Calculations on cubic CaGeO3 perovskite with DFT-HSE06 yield a formation enthalpy of -2.26 eV per atom. When CaGeO3 (P-1) is measured, the formation enthalpy is -1280 kJ/mol (298 K, thermochemical tables). With SevenNet-0 (machine-learned potential), we obtain for KNaIn2As2 (Cm) (1 + 1 superlattice) a formation enthalpy of -0.41 eV per atom. With OFR2, we obtain for Ir4In3Pb3 (P2/m) (1 + 1 superlattice) (remark: doubtful: it includes the strain energy of another functional's geometry) a formation enthalpy of 0.04 eV per atom. Calculations on TiTaCo (Fmmm) with MACE-MPA-0 (machine-learned potential) yield a formation enthalpy of -0.27 eV per atom. Calculations on Cr4In (I4/m) with DFT (LDA) (remark: not the ground state; doubtful) yield a formation enthalpy of 0.27 eV per atom. With RPA@r²SCAN, we obtain for AgGaS2 (P-4m2) a formation enthalpy of -0.68 eV per atom. In the lab, AgGaS2 (I-42d) shows a formation enthalpy of -302.8 kJ/mol (298 K, EMF). With DFT-r2SCAN, we obtain for TaNbCo6 (P4/mmm) (1 + 1 superlattice) a formation enthalpy of -0.04 eV per atom. With DFT-r2SCAN, we obtain for Ru6Co4CuNi (P3m1) (2 + 2 superlattice) (remark: doubtful: it includes the strain energy of another functional's geometry) a formation enthalpy of 0.12 eV per atom.